Simulation summary

[PBE+D3(BJ)] molybdenum chromium sulfide MoCrS4 (P-6m2, No. 187): elastic constant C33 = 58.51 GPa, elastic constant C44 = 19.95 GPa
[r2SCAN] rhombohedral aluminum trifluoride: elastic constant C33 = 193.5 GPa, elastic constant C44 = 89.16 GPa, Poisson's ratio (Hill average) = 0.004, longitudinal speed of sound in a polycrystal = 6.592 km/s, transverse speed of sound in a polycrystal = 4.653 km/s, elastic Debye temperature = 681.9 K
[r2SCAN] yttrium aluminum nitride Y2AlN3 (P-3m1, No. 164), pressurized to 10 GPa: elastic constant C33 = 445.1 GPa, elastic constant C44 = 136.4 GPa
[GFN1-xTB (tight binding)] wurtzite cuprous bromide: elastic constant C33 = 75.88 GPa, elastic constant C44 = 9.65 GPa, Poisson's ratio (Hill average) = 0.392, longitudinal speed of sound in a polycrystal = 3.671 km/s, transverse speed of sound in a polycrystal = 1.548 km/s, elastic Debye temperature = 179.3 K [experiment: CuBr (F-43m): longitudinal speed of sound = 3.33 km/s (single crystal, low temperature, resonant Brillouin scattering), Debye temperature = 207 K (300 K)]
[PBE] SiGe (P3m1, No. 156): elastic constant C33 = 171.1 GPa, elastic constant C44 = 46.20 GPa, Poisson's ratio (Hill average) = 0.206, Vickers hardness (empirical estimate) = 8.275 GPa, longitudinal speed of sound in a polycrystal = 6.250 km/s, transverse speed of sound in a polycrystal = 3.803 km/s
[PBEsol] Ba2InVO6 (P4/mmm): elastic constant C33 = 233.8 GPa, elastic constant C44 = 78.05 GPa, Poisson's ratio (Hill average) = 0.256, longitudinal speed of sound in a polycrystal = 6.131 km/s, transverse speed of sound in a polycrystal = 3.511 km/s, elastic Debye temperature = 488.9 K
[r2SCAN] geikielite (MgTiO3) (R-3): elastic constant C33 = 283.1 GPa, elastic constant C44 = 85.72 GPa, Poisson's ratio (Hill average) = 0.274, longitudinal speed of sound in a polycrystal = 8.854 km/s, transverse speed of sound in a polycrystal = 4.940 km/s, elastic Debye temperature = 754.3 K [experiment: longitudinal speed of sound = 8.38 km/s (ilmenite structure, polycrystal), transverse speed of sound = 4.49 km/s (ilmenite structure, polycrystal), Debye temperature = 687 K (from elastic constants, from the density and sound velocities measured by Liebermann)]
[PBEsol] ScAuO2 (R-3m), at 10 GPa: elastic constant C33 = 469.1 GPa, elastic constant C44 = 10.10 GPa, Poisson's ratio (Hill average) = 0.407
[PBEsol] copper gallium scandium oxide Cu2GaScO4 (P-3m1, No. 164): elastic constant C33 = 440.7 GPa, elastic constant C44 = 22.95 GPa, hole mass (harmonic mean over directions) = 1.299 m_e
[PBEsol] InPS4 (I-4): elastic constant C33 = 37.67 GPa, elastic constant C44 = 20.66 GPa, Poisson's ratio (Hill average) = 0.283, longitudinal speed of sound in a polycrystal = 3.742 km/s, transverse speed of sound in a polycrystal = 2.057 km/s, elastic Debye temperature = 239.3 K [experiment: C33 = 40.56 GPa (Brillouin scattering), C44 = 22.8 GPa (Brillouin scattering)]
[PBEsol] wurtzite indium(III) phosphide: elastic constant C33 = 131.9 GPa, elastic constant C44 = 26.41 GPa, Poisson's ratio (Hill average) = 0.296, Vickers hardness (empirical estimate) = 4.808 GPa, longitudinal speed of sound in a polycrystal = 4.793 km/s, transverse speed of sound in a polycrystal = 2.581 km/s [experiment: InP (F-43m): Poisson's ratio = 0.292 (isotropic average of measured elastic constants), Knoop hardness = 4.51 GPa, longitudinal speed of sound = 5.16 km/s, transverse speed of sound = 3.08 km/s]
[LDA] wurtzite cadmium telluride (P6_3mc, No. 186): elastic constant C33 = 78.52 GPa, elastic constant C44 = 12.25 GPa, Poisson's ratio (Hill average) = 0.355, longitudinal speed of sound in a polycrystal = 3.307 km/s, transverse speed of sound in a polycrystal = 1.567 km/s, elastic Debye temperature = 163.5 K [experiment: CdTe (F-43m): longitudinal speed of sound = 3.08 km/s, Debye temperature = 162 K; CdTe (zincblende, F-43m): Poisson's ratio = 0.41, transverse speed of sound = 1.7 km/s (300 K)]